Simulation summary

formula  symmetry  theory  remark  highest zone-center phonon frequency [cm-1]  measured
AuGaCl4  Cmcm  r2SCAN+rVV10  without LO-TO splitting  408  -
Li₃Ge₂Cl₇  P-1, #2  r2SCAN+rVV10  without LO-TO splitting  367  -
Pb₄SCl₆  Imm2, #44  r2SCAN+rVV10  without LO-TO splitting  294  -
RaPb₂Cl₆  P-3m1, #164  r2SCAN+rVV10  without LO-TO splitting  194  -
Zn3In2O6  R3m  r2SCAN meta-GGA  without LO-TO splitting  714  -
wurtzite zinc monoxide  P6₃mc, #186  r2SCAN meta-GGA  without LO-TO splitting  544  highest zone-centre phonon 552 cm⁻¹ (the silent B1 mode, at 10 K, by inelastic neutron scattering, on a single crystal)
ordered Sn₀.₅Si₀.₅F₃  P1, #1  DFT (PBEsol)  without LO-TO splitting  715  -
hafnium carbodiimide (Hf(CN₂)₂)  C2/c, #15  r2SCAN+rVV10  without LO-TO splitting  2140  -
TlAsTe₂  P2/c, #13  r2SCAN meta-GGA  without LO-TO splitting  170  -
tetradymite (Bi₂Te₂S)  R-3m, #166  r2SCAN+rVV10  without LO-TO splitting  203  -
Ag₂CdGeS₄  Pmn2₁, #31  r2SCAN meta-GGA  without LO-TO splitting  385  -
TiO(C₄O₄)  P4, #75  r2SCAN+rVV10  without LO-TO splitting  1852  -